Task: estimate the GGA-PBE result for a neutral O vacancy (site 6 of 7) in Cd2Zn5O7 (R3m) (42-atom cell).
Answer: calculated largest spacing between adjacent energy levels near the Fermi level 0.502 eV and calculated occupied-unoccupied gap 0.502 eV

Q: What does HSE06@PBE give for a neutral Te vacancy in rock-salt SrTe (Fm-3m) (32-atom cell)?
A: The calculated largest spacing between adjacent energy levels near the Fermi level is 1.792 eV and the calculated occupied-unoccupied gap is 0.727 eV.
In experiments on undoped SrTe (Fm-3m), the smallest direct gap is 3.6 eV (optical spectroscopy).

Task: estimate the GGA-PBE result for trigonal Hf1 S5 Se1 Sn2 (No. 156).
Answer: calculated largest spacing between adjacent energy levels near the Fermi level 0.634 eV and calculated occupied-unoccupied gap 0.634 eV

Q: What does GGA-PBE give for Si replacing Sb in trigonal Al1 B2 P2 Sb1 (No. 156) (on 1 of 4 sublattice sites)?
A: The calculated largest spacing between adjacent energy levels near the Fermi level is 0.321 eV and the calculated occupied-unoccupied gap is 0.000 eV.